Calculated properties

In3P2As [I-4m2]
functional: PBE0
calculated band gap: 1.6 eV

Li2Mn3GaO8 [R-3m, rhombohedral]
functional: PBEsol
volume: 10 Å³/atom

Mo2WS9 [P-3m1, trigonal]
functional: revPBE
density of states within about 0.4 eV of the Fermi level: 0.679 states/eV per atom

ZrTiO4 [I-4m2, tetragonal], +0.5% uniaxial strain along [110]
functional: rigid-ion Morse (force field)
remark: without LO-TO splitting
highest zone-center phonon: 935 cm-1
observed: unstrained ZrTiO4 (alloy, Pbcn): highest zone-centre phonon = 799 cm⁻¹ (Raman spectroscopy)

δ-Ni2Al3 [P-3m1, trigonal]
functional: revPBE
density of states within about 0.2 eV of the Fermi level: 0.276 states/eV per atom

AlNbAs2Cl2 [P2/m, monoclinic], at 4 GPa
functional: LDA
remark: doubtful
density of states within about 0.2 eV of the Fermi level: 0.471 states/eV per atom

SiO2 [P6222], -1% uniaxial strain along [0001]
functional: PBEsol
remark: doubtful
hole mass (harmonic mean over directions): 3.070 m_e

VTe2, sheet
functional: r²SCAN
spin polarisation near the Fermi level: 63.93 %